## NiAl₂ [Cmcm]
GGA-PBEsol results
average volume per atom: 13.1 A^3/atom

## cubic cadmium(II) selenide [F4̄3m]
PBE+D3 results
ΔE_f: -0.62 eV atom⁻¹
experiment: CdSe (α, P63mc): formation enthalpy = -141.9 kJ/mol (298.15 K, from vapour pressure at 813-1013 K, Knudsen effusion)

## BAlN₂ [R3m]
PET-OMat-S+D3(BJ) (machine-learned potential) results
mean κ_lat (T = 300 K): 32.64 W/m-K
phonon thermal conductivity perpendicular to the c-axis at 300 K: 26.79 W/m-K
lattice contribution to the c-axis thermal conductivity at 300 K: 44.35 W/m-K
mean κ_lat of the monoisotopic crystal at T = 300 K: 33.02 W/m-K

## rock-salt CsF [Fm-3m], at 6 GPa
GLLB-SC results
hole effective mass m_h* harmonically averaged over directions: 0.869 mₑ

## InGaN2 [P3m1], +1.2% biaxial strain in the (0001) plane
HSE06@PBE results
computed E_g (direct): 1.340 eV
experiment: In0.5Ga0.5N (alloy, wurtzite, P63mc): band gap = 1.75 eV (film, 295 K, optical absorption)

## ZnHg₃Se₄ [P4̄3m]
GGA-PBE results
enthalpy of mixing ΔH_mix from the F4̄3m end members ZnSe and HgSe: 11.82 meV atom⁻¹

## Mo₂AsN [P6̄m2]
GGA-PBEsol results
ΔE_f: -0.26 eV atom⁻¹

## B₂PSb [P4̄m2], pressure: 2 GPa
GGA-PBEsol results
effective mass of electrons: 0.30 mₑ

## W [Im-3m]
r²SCAN results
density of states N(E) averaged over approximately E_F ± 0.4 eV: 0.433 states/eV per atom

## Be₂ZnCu₃ [P3̄m1]
LAK results
remark: doubtful: it includes the strain energy of another functional's geometry
ΔE_f: 0.00 eV atom⁻¹

## rutile magnesium difluoride, pressure: 4 GPa
GGA-PBEsol results
volumetric change: -3.715 %

## 3R-calcium digermanide
GGA-PBEsol results
density of states N(E) averaged over approximately E_F ± 0.2 eV: 0.180 states/eV per atom
Fermi-surface average of v_F: 4.567 10⁵ m/s
isotropically averaged Drude plasma energy: 2.247 eV
unscreened plasma frequency along c: 2.735 eV
orientationally averaged ρλ figure of merit: 52.72 10⁻¹⁶ Ω m²
product of resistivity and electron mean free path in the ab plane: 62.05 10⁻¹⁶ Ω m²

## CaBe₂P₂ [P3̄m1]
r²SCAN results
ΔE_f: -0.86 eV atom⁻¹

## Ti₃CdC [Pm3̄m]
r²SCAN results
ΔE_f: -0.55 eV atom⁻¹

## diamond (carbon), under uniaxial strain of +1.6% in the [001] direction
GGA-PBEsol results
average volume per atom: 5.7 A^3/atom
experiment: unstrained C (Fd-3m): volume = 5.67 Å³/atom (323 K, diffraction)

## hexagonal Li3Sb [P63/mmc]
PET-OMAD-S (machine-learned potential) results
modulus of rigidity (Hill average): 23.10 GPa
VRH-averaged elastic modulus E: 54.62 GPa
elastic stiffness c11: 73.64 GPa
elastic stiffness c12: 15.41 GPa
elastic stiffness c13: 1.56 GPa
elastic stiffness c33: 74.22 GPa